Calculated properties

Within DFT (PBEsol), ordered Mg0.75Cd0.25O in #221 is found to have a theoretical width of the largest electronic gap close to E_F of 1.065 eV and a theoretical highest occupied to lowest unoccupied eigenvalue gap of 1.065 eV.
Within PBE+D3, a copper atom occupying a zinc lattice site (Cu_{Zn}) in ordered Cd0.5Zn0.5Se in #160 (substitution level 1/7) is found to have a theoretical width of the largest electronic gap close to E_F of 0.541 eV and a theoretical highest occupied to lowest unoccupied eigenvalue gap of 0.000 eV. As measured, undoped Cd0.5Zn0.5Se (alloy, F-43m) has a band gap of 2.1 eV (experimental value quoted from Adachi's 2009 compilation).
Within GFN1-xTB (tight binding), Cu2ClBr in P213 is found to have a theoretical width of the largest electronic gap close to E_F of 1.024 eV and a theoretical highest occupied to lowest unoccupied eigenvalue gap of 1.024 eV.
Si substituting for N in AgNO2 in Imm2 (1 in 8) was studied in rVV10, where its theoretical width of the largest electronic gap close to E_F equals 1.125 eV and its theoretical highest occupied to lowest unoccupied eigenvalue gap equals 0.000 eV.
Within HSE06 hybrid DFT, Ge substituting for Ga (site 2 of 2) in In2Ga2SSe3 in P3m1 (1 in 8) (remark: doubtful) is found to have a theoretical width of the largest electronic gap close to E_F of 0.339 eV, a total spin magnetic moment of the cell of 0.500 μB and a largest local spin magnetic moment μ_spin of 0.078 μB.
A 2D sheet of BiSbTe3 was studied in DFT (PBE), where its theoretical width of the largest electronic gap close to E_F equals 0.781 eV and its theoretical highest occupied to lowest unoccupied eigenvalue gap equals 0.781 eV.
Within DFT (PBE), a neutral vacant sodium site (Va_{Na}) in FeNNa in #36 (-1% biaxial strain in the (10-10) plane of the ordered structure, 24-atom supercell) is found to have a theoretical width of the largest electronic gap close to E_F of 0.212 eV and a theoretical highest occupied to lowest unoccupied eigenvalue gap of 0.000 eV.
Within PBE0, BaLi2O7Ta2 in #139 is found to have a theoretical width of the largest electronic gap close to E_F of 4.389 eV and a theoretical highest occupied to lowest unoccupied eigenvalue gap of 4.389 eV.
Within HSEsol, BaBiNa in #157 is found to have a theoretical width of the largest electronic gap close to E_F of 0.927 eV and a theoretical highest occupied to lowest unoccupied eigenvalue gap of 0.927 eV.
Within DFT (PBEsol), a neutral Se-on-Cd antisite (site 1 of 6) in Cd6SSe3Te2 in P3m1 (36-atom cell) is found to have a theoretical width of the largest electronic gap close to E_F of 0.214 eV and a theoretical highest occupied to lowest unoccupied eigenvalue gap of 0.214 eV.
A neutral vacant arsenic site (Va_{As}) in AlAsInP in #160 (28-atom supercell) was studied in PBEsol+D3, where its theoretical width of the largest electronic gap close to E_F equals 1.006 eV and its theoretical highest occupied to lowest unoccupied eigenvalue gap equals 0.000 eV.
A palladium atom occupying a copper lattice site (Pd_{Cu}) (6-fold site) in AgBa2Cu2NaO4 in #2 (substitution level 1/6) was studied in DFT (PBE), where its theoretical width of the largest electronic gap close to E_F equals 1.459 eV and its theoretical highest occupied to lowest unoccupied eigenvalue gap equals 0.038 eV.
Within HSEsol, AlGaO3 in #155 is found to have a theoretical width of the largest electronic gap close to E_F of 5.917 eV and a theoretical highest occupied to lowest unoccupied eigenvalue gap of 5.917 eV. As measured, AlGaO3 (alloy, R-3c) has a band gap of 6.45 eV (film, XPS energy-loss onset).
Pb substituting for Ga (site 1 of 2) in Ga2AlN3 in P63mc (1 in 12) was studied in PBE+D3(BJ), where its theoretical width of the largest electronic gap close to E_F equals 1.163 eV and its theoretical highest occupied to lowest unoccupied eigenvalue gap equals 0.000 eV. Experiment gives Ga2AlN3 (alloy, P63mc) a band gap of 4.09 eV (film, photoluminescence peak).
Within DFT (PBE), a nitrogen atom occupying an oxygen lattice site (N_{O}) in lead(II) metasilicate in #221 (substitution level 1/24) is found to have a theoretical width of the largest electronic gap close to E_F of 1.101 eV and a theoretical highest occupied to lowest unoccupied eigenvalue gap of 0.000 eV.
A tantalum atom occupying a hafnium lattice site (Ta_{Hf}) (site 1 of 2) in Hf2O8TiZr in #6 (substitution level 1/4) was studied in revPBE, where its theoretical width of the largest electronic gap close to E_F equals 3.170 eV and its theoretical highest occupied to lowest unoccupied eigenvalue gap equals 0.000 eV.